DFT results

When a neutral sulfur vacancy (next to 1 Cu) in Ba2Cu2HfS5 (space group C2/m, no. 12) (cell size N_atoms = 30) is calculated with PBE0-1/3, the computed largest energy gap near the Fermi level is 1.899 eV and the computed E_gap (HOMO-LUMO) is 1.899 eV.
When SrBPO5 (space group P3121) is calculated with mBEEF, the computed largest energy gap near the Fermi level is 6.644 eV and the computed E_gap (HOMO-LUMO) is 6.644 eV.
When GaAl5P6 (space group R3, no. 146) is calculated with evGW0@r2SCAN, the computed largest energy gap near the Fermi level is 2.654 eV and the computed E_gap (HOMO-LUMO) is 2.654 eV.
When monoclinic lanthanum tantalate is calculated with HISS, the computed largest energy gap near the Fermi level is 5.935 eV and the computed E_gap (HOMO-LUMO) is 5.935 eV.
In the lab, undoped InN (phase not stated) shows a band gap of 0.7 eV (approximate, revised value). When substitutional vanadium on the indium site in rock-salt indium(III) nitride (sublattice concentration 1/16) is calculated with HSE06 (remark: doubtful: the run may have ended in a false, metastable or unconverged electronic or spin state), the computed largest energy gap near the Fermi level is 0.615 eV and the computed E_gap (HOMO-LUMO) is 0.615 eV.
When substitutional zinc on the silver site (3-fold site) in AgTeO3 (space group P21/m, no. 11) (25% Zn substitution) is calculated with r2SCAN+SOC, the computed largest energy gap near the Fermi level is 1.174 eV and the computed E_gap (HOMO-LUMO) is 0.000 eV.
As measured, GaAl2N3 (alloy, P63mc) has a band gap of 4.87 eV (film, optical transmittance and reflectance). We ran HSE06 on GaAl2N3 (space group P31m, no. 157) and found that its computed largest energy gap near the Fermi level is 4.771 eV and its computed E_gap (HOMO-LUMO) is 4.771 eV.
Experimentally, undoped Cu2ZnSiTe4 (tetragonal, I-42m) has a band gap of 1.47 eV. When Pb substituting for Si in stannite Cu2ZnSiTe4 (space group I-42m) (1 in 5) is calculated with HSE06 (remark: doubtful), the computed largest energy gap near the Fermi level is 0.629 eV and the computed E_gap (HOMO-LUMO) is 0.629 eV.